Q: What does DFT (r2SCAN) give for monoclinic WV<sub>3</sub>Si<sub>2</sub>Ge<sub>2</sub> (space group Pm)?
A: The mean V-site bond distance (CN = 12) is 2.732 Å.

Q: What does DFT (PBE) give for MnFe2Co (space group Pmmm) (-2.25% uniaxial strain along [100])?
A: The maximum first-shell bond length around manganese is 2.452 Å and the ⟨ε<sub>⊥</sub>⟩ is 0.828 %.

Q: What does PET-MAD-S 1.6 (machine-learned potential) give for LiSbSe2 (space group R-3m)?
A: The incompressibility is 39 GPa.

Q: What does PET-MAD-S 1.6 (machine-learned potential) give for rhombohedral CdHgAsBr (space group R3m)?
A: The ΔE<sub>f</sub> is -0.3 eV per atom.

Q: What does PBEsol0 give for trigonal Sc<sub>2</sub>AlN<sub>3</sub> (space group P-3m1) (-1.6% uniaxial strain along [0001])?
A: The computed VBM–CBM gap is 2.0 eV.

Task: estimate the PET-OMAD-S (machine-learned potential) result for NaCsTe (space group P4/nmm) (remark: without LO-TO splitting).
Answer: highest-frequency Γ mode without LO–TO splitting 175 cm⁻¹

Q: What does DFT (PBEsol) give for Li4Fe3CoO8 (space group R-3m) (+1% uniaxial strain along [0001], other dimensions held)?
A: The avg. NN distance r<sub>NN</sub> is 2.004 Å, the minimum first-shell coordination distance d<sub>min</sub> of Co is 1.937 Å and the maximum first-shell bond length around cobalt is 1.937 Å.

Task: estimate the DFT (PBEsol) result for trigonal AuGaSe<sub>2</sub> (space group P-3m1).
Answer: density of electronic states g(E) within roughly 0.2 eV on either side of the Fermi level 0.374 states/eV per atom and avg. Fermi velocity v<sub>F</sub> 6.084 10⁵ m/s

Q: What does DFT (PBE) give for orthorhombic TiMo<sub>2</sub>CrB<sub>4</sub> (space group Amm2) (-1% biaxial strain in the (100) plane)?
A: The maximum first-shell bond length around molybdenum is 2.384 Å and the out-of-plane strain normal to (100) is 0.517 %.

Task: estimate the CHGNet 0.3.0+D3(BJ) (machine-learned potential) result for CdZn5O6 (space group Cm) (-1.5% biaxial strain in the (010) plane).
Answer: strain energy per atom 2.309 meV atom⁻¹ and average in-plane stress (tensile positive) -1.928 GPa

Q: What does PBEsol+D3 give for MgCdSn2O6 (space group R3) (+1.5% biaxial strain in the (10-10) plane, other dimensions held)?
A: The direction-averaged hole mass m<sub>h</sub> (harmonic mean) is 2.217 m0.

Task: estimate the DFT (PBE) result for tetragonal Sr<sub>2</sub>HfTiO<sub>6</sub> (space group I4/m) (remark: doubtful).
Answer: direction-averaged hole mass m<sub>h</sub> (harmonic mean) 1.840 m0

Q: What does MACE-MPA-0 (machine-learned potential) give for monoclinic W<sub>3</sub>Pd<sub>2</sub>Si<sub>4</sub> (space group C2/m)?
A: The ΔE<sub>f</sub> is -0.1 eV per atom.

Task: estimate the DFT-LDA result for trigonal TiSiC<sub>2</sub> (space group P3m1) (remark: doubtful).
Answer: conduction-band effective mass 0.81 m0

Q: What does HSE06@PBE give for monoclinic Pb<sub>4</sub>SOSeTe (space group Pm)?
A: The computed minimum direct band gap is 1.366 eV.

Q: What does SCAN give for rhombohedral Zn<sub>2</sub>InSc<sub>3</sub>O<sub>8</sub> (space group R-3m) (remark: doubtful)?
A: The direction-averaged hole mass m<sub>h</sub> (harmonic mean) is 1.629 m0.

Task: estimate the PET-MAD-S 1.6 (machine-learned potential) result for cubic ZrO2 (space group Fm-3m).
Answer: mean atomic volume 11 Å^3/atom
Experimentally, it has a volume of 10.99 Å³/atom (diffraction).

Task: estimate the r²SCAN+rVV10 result for rhombohedral ScSbSe<sub>2</sub>Te (space group R3m).
Answer: computed VBM–CBM gap 0.9 eV

Task: estimate the DFT (r2SCAN) result for Ta2Mo2Ge3Si5 (space group Amm2).
Answer: ΔE<sub>f</sub> -0.3 eV per atom

Q: What does vdW-DF-C09 give for cubic WRh (space group Pm-3m)?
A: The mean atomic volume is 15 Å^3/atom.

Task: estimate the DFT (PBE) result for TaSi7C8 (space group R3m) (remark: doubtful: the average over energy may be far from the value at the Fermi level itself, and can even change the other way).
Answer: density of electronic states g(E) within roughly 0.4 eV on either side of the Fermi level 0.142 states/eV per atom

Q: What does PET-OMat-S (machine-learned potential) give for Al4AsSb3 (space group P-43m)?
A: The isotropic shear modulus μ (Hill approximation) is 30.35 GPa, the polycrystalline Young's modulus (Hill) is 76.16 GPa, the C<sub>11</sub> is 79.56 GPa, the C<sub>12</sub> is 37.85 GPa and the C<sub>44</sub> is 39.03 GPa.

Q: What does DFT (PBE) give for alpha-GeTe (space group R3m) (-2.4% biaxial strain in the (10-10) plane) (remark: without LO-TO splitting)?
A: The highest-frequency Γ mode without LO–TO splitting is 167 cm⁻¹.
Measurements on unstrained GeTe (rhombohedral, R3m) find a highest zone-centre phonon of 123 cm⁻¹ (A1 mode, Raman).

Task: estimate the rev-vdW-DF2 result for hexagonal WVSe<sub>2</sub>Te<sub>2</sub> (space group P-6m2) (spins alternating (0001) planes).
Answer: maximum local spin moment 0.748 μB and energy relative to the ferromagnetically initialized configuration -0.19 meV per V atom

Q: What does PET-OMat-S (machine-learned potential) give for tetragonal AlMo (space group P4/mmm) (remark: doubtful: the cell is unstable against strain in DFT)?
A: The C<sub>11</sub> is 301.3 GPa, the C<sub>12</sub> is 110.9 GPa, the C<sub>13</sub> is 118.2 GPa, the C<sub>33</sub> is 250.7 GPa and the C<sub>44</sub> is 79.57 GPa.

Task: estimate the DFT (PBE) result for Ti5Sn3 (space group P63/mcm) (-1.2% biaxial strain in the (0001) plane).
Answer: out-of-plane strain normal to (0001) 0.544 %

Task: estimate the AM05 result for cubic AlN (space group F-43m).
Answer: mean atomic volume 11 Å^3/atom
When AlN (P63mc) is measured, the volume is 10.43 Å³/atom (diffraction).

Task: estimate the DFT (PBEsol) result for rock salt MgTe.
Answer: a-axis length 5.906 Å, crystal density 4.898 g cm⁻³, avg. NN distance r<sub>NN</sub> 2.953 Å, minimum first-shell coordination distance d<sub>min</sub> of Te 2.953 Å and maximum first-shell bond length around tellurium 2.953 Å
Experiment gives MgTe (wurtzite, P63mc) a density of 3.85 g/cm³.

Task: estimate the DFT (r2SCAN) result for rhombohedral ordered Ga<sub>1.5</sub>Al<sub>0.5</sub>O<sub>3</sub> (space group R3) (+1.6% biaxial strain in the (0001) plane).
Answer: mean atomic volume 10 Å^3/atom

Q: What does DFT (PBEsol) give for tetragonal Mn<sub>2</sub>HgPb (space group P4/mmm) (remark: not the ground state)?
A: The density of electronic states g(E) within roughly 0.2 eV on either side of the Fermi level is 0.967 states/eV per atom, the avg. Fermi velocity v<sub>F</sub> is 3.224 10⁵ m/s, the spin polarisation in the vicinity of the Fermi level is -59.24 % and the maximum local spin moment is 3.776 μB.

Q: What does DFT (PBE) give for orthorhombic NaSbSTe (space group Pmm2)?
A: The density of electronic states g(E) within roughly 0.4 eV on either side of the Fermi level is 0.220 states/eV per atom.

Q: What does DFT (PBEsol) give for InAlN2 (space group P3m1) (-1.5% uniaxial strain along [0001]) (remark: doubtful)?
A: The static ε<sub>r</sub> is 11.